Computed values

formula & space group & case & theory & remark & result & measured \\
\hline
HfVN$_{2}$ & No. 187 & - & SevenNet-0 (machine-learned potential) & without LO-TO splitting & highest phonon wavenumber at q = 0 (without LO–TO splitting) 581 cm^-1 & - \\
CoTi & Pm-3m & - & DFT (LDA) & - & calculated E$_{g}$ 0.00 eV & band gap = 0 eV (a metal, no gap) \\
Cs$_{2}$MnTe$_{2}$ & No. 72 & -3% strain applied along the [010] axis & MACE-MPA-0 (machine-learned potential) & - & strain energy 2.599 meV atom⁻¹; σ (uniaxial, tension positive) -0.646 GPa & - \\
In2GaAlN4 & Pm & - & DFT-PBE & - & calculated minimum direct energy gap 0.815 eV & - \\
CoCu & No. 187 & [11$\bar{2}$0] axis strained by +2%, remaining dimensions unchanged & WC & - & net spin moment 0.77 μB/atom & - \\
Ga$_{5}$P$_{2}$As$_{3}$ & No. 44 & -2% strain applied along the [010] axis & PBEsol+D3 & - & calculated E$_{g}$ 0.98 eV & unstrained GaAs0.6P0.4 (alloy, F-43m): band gap = 1.91 eV (300 K) \\
TaSbO5 & I4mm & - & HSE06@PBE & - & calculated E$_{g}$ 3.59 eV & - \\
vacancy-ordered double perovskite Rb$_{2}$SnCl$_{6}$ & - & - & PBE+D3(BJ) & - & calculated E$_{g}$ 2.47 eV & optical gap = 4.42 eV (powder, diffuse reflectance) \\